Within HSE06, ordered MgS0.25Se0.75 [Amm2] (under biaxial strain of +3.6% in the (001) plane) is found to have an average electron effective mass of 0.22 mₑ. LaKF4 [P4/mmm] was studied in r²SCAN, where its calculated minimum direct band gap equals 7.280 eV. aluminum phosphide (AlP) [F-43m] (with the lattice vectors of AlAs) was studied in r²SCAN, where its mean distance to the closest neighbouring atom equals 2.459 Å and its average distance from the P site to its 4 nearest neighbors equals 2.459 Å. Cd2PbSiAs4 [I-42m] was studied in HSE06 (remark: doubtful: it includes the strain energy of another functional's geometry), where its formation energy per atom equals -0.09 eV per atom. In2WBr6 [Fm-3m] was studied in LDA, where its density of states within about 0.2 eV of the Fermi energy equals 0.874 states/eV per atom. Within GGA-PBEsol, Fe6Co2MnNi [I4mm] (I4mm ordered phase, 57% dissimilar pairs) is found to have a formation energy per atom of 0.04 eV per atom. Within r²SCAN, Ta5Mn4Ni [P4/mmm] is found to have a Hill-averaged shear modulus GH of 101.7 GPa, a Hill Young's modulus EH of 268.2 GPa, a c11 of 433.3 GPa, a c12 of 140.9 GPa, a c13 of 173.6 GPa and a c33 of 382.0 GPa. BaCa2CuSi2O8 [P-3m1] was studied in LDA+U, where its calculated band gap equals 0.00 eV. Ni8AuInSn2 [P3m1] was studied in AM05, where its density of states within about 0.4 eV of the Fermi energy equals 0.959 states/eV per atom. Ru2NiAl2 [I4mm] was studied in PET-OMat-S (machine-learned potential), where its mean atomic volume equals 13.1 Å³/atom. Within MEAM (force field), TiPd2 [I4/mmm] is found to have a mean atomic volume of 15.1 Å³/atom. vanadium borate (VBO3) [R-3] was studied in r²SCAN (remark: not the ground state; doubtful), where its hole conductivity effective mass (directional harmonic mean) equals 3.776 mₑ. Within HSE06, Rb2TeBr2Cl2I2 [C2/m] (ε_[010] = -1.5%, uniaxial) is found to have a mean atomic volume of 39.2 Å³/atom. Within LDA, VRhCoNi [Pmmm] (with the lattice vectors of VRhCoPt) is found to have a magnetic moment per atom of 0.18 μB per atom. MgZn4Se4Te [Imm2] was studied in PET-MAD-S 1.6+D3(BJ) (machine-learned potential) (remark: without LO-TO splitting), where its highest phonon wavenumber at q = 0 (without LO–TO splitting) equals 337 cm⁻¹. Within GGA-PBEsol, KZrTe2 [R3m] is found to have a density of states within about 0.2 eV of the Fermi energy of 0.522 states/eV per atom, an average band velocity magnitude at EF of 4.234 10⁵ m/s, a Hill-averaged shear modulus GH of 21.31 GPa, a Hill Young's modulus EH of 53.88 GPa, a c11 of 63.20 GPa and a c12 of 21.90 GPa. RuCo8 [I4/mmm] was studied in vdW-DF2, where its density of states within about 0.2 eV of the Fermi energy equals 1.548 states/eV per atom, its spin polarization P close to the Fermi level equals -35.54 % and its largest on-site spin moment equals 1.566 μ_B. WTiSn2Te8 [C2/m] was studied in HSE06 (remark: doubtful: it includes the strain energy of another functional's geometry), where its formation energy per atom equals -0.21 eV per atom. Ag2Al [Pmmn] (under biaxial strain of -1.5% in the (001) plane) was studied in LDA, where its mean atomic volume equals 15.5 Å³/atom. Within HSE06, Cd2Zn3STe4 [R3m] (+2.25% shear strain between [1-100] and [11-20]) is found to have a calculated minimum direct band gap of 1.025 eV, a strain energy per atom of 0.489 meV atom⁻¹ and a τ of 0.420 GPa. Within HSE06+D3(BJ), CH7N7O4 [Pc] (under biaxial strain of -1% in the (001) plane) (remark: doubtful: the cell isn't fully relaxed) is found to have a calculated band gap of 4.00 eV. magnesium sulfide (MgS) [R3m] was studied in r²SCAN, where its hole conductivity effective mass (directional harmonic mean) equals 0.789 mₑ, its Hill-averaged shear modulus GH equals 21.08 GPa, its Hill Young's modulus EH equals 56.59 GPa, its c11 equals 91.18 GPa and its c12 equals 49.40 GPa. C4H4Br2HgN2 [C2/c] was studied in r2SCAN+D3(BJ), where its unit cell dimension a equals 10.38 Å, its lattice parameter b equals 13.22 Å, its length of lattice vector c equals 7.331 Å, its density equals 3.966 g cm⁻³, its mean distance to the closest neighbouring atom equals 1.483 Å and its conventional unit cell angle β equals 132.8 °. In experiments on it, a = 10.178, b = 13.653, c = 7.438 Å (single crystal, single-crystal X-ray diffraction, on the paper's own axes). Within rVV10, C4H4I2ZnN2 [Imma] (pressure: 1.5 GPa) is found to have a hole conductivity effective mass (directional harmonic mean) of 0.547 mₑ.